{"formula": "3C-SiC", "xc": "MACE-MPA-0 (machine-learned potential)", "Hill-averaged shear modulus G_H [GPa]": 159.0, "VRH-averaged elastic modulus E [GPa]": 383.5, "elastic stiffness c11 [GPa]": 341.4, "elastic stiffness c12 [GPa]": 155.3, "elastic stiffness c44 [GPa]": 227.6, "Poisson's ratio (Voigt–Reuss–Hill average)": 0.206, "expt.": "shear modulus = 186 GPa (β), Young's modulus = 410 GPa (β, whisker), C11 = 390 GPa (cubic), C12 = 142 GPa (β, single crystal, 298 K), C44 = 256 GPa (cubic), Poisson's ratio = 0.21 (CVD, 99.9995% pure)"}
{"formula": "C2 Ga13", "sg": "R-3m", "xc": "PET-MAD-S 1.6 (machine-learned potential)", "elastic stiffness c44 [GPa]": 30.68, "Poisson's ratio (Voigt–Reuss–Hill average)": 0.277, "longitudinal sound velocity v_l (polycrystalline) [km/s]": 4.738, "transverse wave speed c_T in a polycrystalline solid [km/s]": 2.631, "Debye temperature from elastic constants [K]": 324.3}
{"formula": "Ag2 Cu1 Sn1", "sg": "Pm", "xc": "MACE-MPA-0 (machine-learned potential)", "lowest zone-center optical phonon frequency (negative if imaginary) [cm⁻¹]": 42.11}
{"formula": "orthorhombic GeS", "sg": "Pnma", "xc": "HSE06@PBE", "calculated minimum vertical band gap [eV]": 1.963, "expt.": "smallest direct gap = 1.59 eV (single crystal, 295 K, photoreflectance)"}